crystal & space group & case & functional & calculated energy band gap [eV] & measured \\
\hline
hexagonal Cs2GeCS & P-6m2, no. 187 & - & PBE+D3(BJ) & 0.00 & - \\
rock-salt CdS & Fm-3m & - & HSE03 & 1.01 & CdS (P63mc): band gap = 2.42 eV \\
hexagonal TaP (tantalum phosphide) & P-6m2, no. 187 & (11-20) slab, slab thickness = 10.0 Å & GGA-PBE & 0.00 & bulk TaP (I41md): band gap = 0 eV (metallic, no gap) \\
NaCl-type thallous bromide & - & - & HSE & 2.66 & TlBr (CsCl type, Pm-3m): band gap = 2.68 eV \\
InBi & - & (100) film, about 12 Å thick, with P for the outermost Bi & LDA & 0.00 & - \\
monoclinic Mg2ZnSi2 (001) surface & P2/c, no. 13 & slab thickness = 10.0 Å & GGA-PBE & 0.00 & - \\
LiRuGa2 & Fm-3m & (110) surface, 10.7 Å film & GGA-PBEsol & 0.00 & - \\
rhombohedral ScZnInO4 & R3m, no. 160 & - & GGA-PBEsol & 1.80 & - \\
Pt4Tl2Bi3I3 & Cm & - & GGA-PBE & 0.00 & - \\
VCo2Sn & Fm-3m & - & r²SCAN & 0.00 & - \\
hexagonal CuBi & P63/mmc, no. 194 & - & GGA-PBE & 0.00 & band gap = 0 eV (NiAs type, a metal, no gap) \\
wurtzite zinc telluride (10-10) surface & - & slab thickness = 11.3 Å & HSEsol & 2.37 & ZnTe (P63mc): band gap = 2.3 eV (nanostructure, micro-photoluminescence of single nanowires at room temperature) \\
ScAlN2 & P3m1 & - & optB88-vdW & 3.22 & - \\
monoclinic In5GaSb3As3 & Cm, no. 8 & - & GGA-PBEsol & 0.00 & - \\
2H-molybdenum ditelluride & - & - & PBE0@PBE & 1.71 & band gap = 1.0 eV (single crystal, resistivity versus temperature) \\
monoclinic W2Mo5 (001) surface & C2/m, no. 12 & slab thickness = 10.3 Å & GGA-PBE & 0.00 & - \\
orthorhombic TiNiGe2 (100) surface & Pmn21, no. 31 & slab thickness = 7.8 Å & GGA-PBE & 0.00 & - \\
orthorhombic Ag6AlSb & Pmm2, no. 25 & - & rSCAN & 0.00 & - \\
orthorhombic SnSi3GeC5 & C2221, no. 20 & - & GFN1-xTB (tight binding) & 2.04 & - \\
tetragonal BaTiO3 & P4mm & - & PBEsol0 & 4.00 & band gap = 3.05 eV (approximate value) \\
orthorhombic WMoN2 & Pmm2, no. 25 & - & GGA-PBEsol & 0.00 & - \\
rhombohedral Ba2ScTaS6 (11-20) surface & R-3, no. 148 & slab thickness = 14.1 Å & HSE & 1.71 & - \\
monoclinic In3Al2P2As3 (010) surface & Cm, no. 8 & slab thickness = 8.3 Å & HSE06@PBE & 1.91 & - \\
ferroelectric LN & R3c, no. 161 & - & GGA-PBE & 3.52 & band gap = 4.0 eV (trigonal) \\